- CaAs2N4 [Cc]: DD-RSH-CAM calculated electronic band gap 4.35 eV
- Zr2MgAl [Pmmm]: DFT-PBEsol Poisson's ratio (Hill) 0.302, longitudinal sound speed in the polycrystalline material 5.415 km/s, isotropic aggregate VS 2.885 km/s, Debye temperature ΘD from the average sound velocity 353.8 K
- Nb2Al [P6_3/mmc]: TPSS DOS near EF (about ±0.2 eV) 0.737 states/eV per atom
- ZrPt2SSe5 [P3m1], +0.75% uniaxial strain along [0001]: HISS+SOC (remark: doubtful) calculated electronic band gap 0.21 eV
- Cs2TeBr6 [I4/mmm]: DFT-r2SCAN lowest optical-branch frequency at the BZ center (negative for an imaginary mode) 29.09 1/cm, κl,avg (300 K) 0.306 W/(m K), phonon thermal conductivity perpendicular to the c-axis at 300 K 0.306 W/(m K), κL along the c axis at 300 K 0.306 W/(m K), average κL at 300 K (isotopically pure) 0.309 W/(m K)
- CsKRb3F5 [Cm]: DFT-r2SCAN formation energy per atom -2.87 eV atom⁻¹
- ordered Mg0.5Zn0.5Te [P-4m2], 2 + 2 superlattice: DFT-r2SCAN volume per atom 31.1 Å^3/atom
- CsIn5Bi2 [P3m1]: optB88-vdW (remark: doubtful) DOS near EF (about ±0.2 eV) 0.541 states/eV per atom
- AlB2As3 [I-4m2], at 2.5 GPa: DFT-r2SCAN lattice constant a 3.533 angstrom, lattice parameter c 15.57 angstrom, crystal density 4.671 g/cm3, avg. NN distance rNN 2.154 angstrom, smallest first-neighbour distance of aluminum 2.370 angstrom, longest center-to-vertex distance in the Al coordination polyhedron 2.370 angstrom
- NbOsAs [F-43m]: DFT-HSE06 lowest optical-branch frequency at the BZ center (negative for an imaginary mode) 208.4 1/cm
- Ca2YZn3 [P4/mmm]: DFT-PBEsol DOS near EF (about ±0.2 eV) 0.726 states/eV per atom, VRH shear modulus G 26.29 GPa, VRH-averaged elastic modulus E 65.93 GPa, elastic tensor component C11 64.72 GPa, elastic tensor component C12 36.99 GPa, elastic tensor component C13 32.85 GPa
- Y5In [P4/mmm]: HISS DOS near EF (about ±0.2 eV) 1.212 states/eV per atom
- CoSnSb [F-43m]: N12 (remark: without LO-TO splitting) maximum zone-center phonon frequency (no LO-TO splitting) 176 1/cm
- RbCdClBr2 [P2_1/m]: DFT-PBEsol static dielectric constant κ 8.4
- RbMgCl3 [Pm-3m]: DFT-r2SCAN lattice constant a 5.005 angstrom, crystal density 2.862 g/cm3, avg. NN distance rNN 2.710 angstrom, smallest first-neighbour distance of rubidium 3.539 angstrom, longest center-to-vertex distance in the Rb coordination polyhedron 3.539 angstrom [experimental value: RbMgCl3 (6H, P63/mmc): density 2.77 g/cm³ (single crystal)]
- CdO [R3m]: revTPSS volume per atom 16.7 Å^3/atom [experimental value: CdO (Fm-3m): volume 12.94 Å³/atom (diffraction)]